DFT results

InSe in R3m; optB88-vdW (remark: doubtful: the gap is so narrow that the bands may be crossed or inverted); theoretical energy gap: 0.1 eV; vs observed: band gap 1.29 eV (γ)
Cu2Al3 in C2/m, (010) surface, 8.7 Å film; PBE+D3(BJ); theoretical energy gap: 0.0 eV
ordered In0.6Ga0.4As0.6Sb0.4 in #160; PBE; theoretical energy gap: 0.0 eV
CaHgF4 in Cmmm; PBEsol; theoretical energy gap: 2.6 eV
SnSSe in P3m1, sheet, 2 layers; HSE06; theoretical energy gap: 1.6 eV; vs observed: SnSSe (alloy, P-3m1): band gap 1.59 eV (nanostructure, diffuse reflectance)
calcium hydride (110) in #225, d_slab = 11.4 Å; HSE06; theoretical energy gap: 1.7 eV
MoW2Si6 in #21; HSE06; theoretical energy gap: 0.4 eV
RhRu (001) in #12, d_slab = 18.5 Å; PBE; theoretical energy gap: 0.0 eV
GeC5Si2 in Cm, (010) surface, 6.0 Å film; HSE06@PBE; theoretical energy gap: 1.1 eV
La2SO6 (001) in #15, d_slab = 4.0 Å; PBE (remark: doubtful); theoretical energy gap: 4.1 eV; vs observed: bulk La2SO6 (monoclinic, C2/c): band gap 5.3 eV
SnAuIn3 in #8; PBEsol; theoretical energy gap: 0.0 eV
ordered Sn0.5Ge0.5Sb2Se4 in #8, two-dimensional (2D) nanosheet, layer number N = 1; HSE06@PBE (remark: doubtful: the step to a band edge, which was taken from another method's bands, may not hold here); theoretical energy gap: 0.3 eV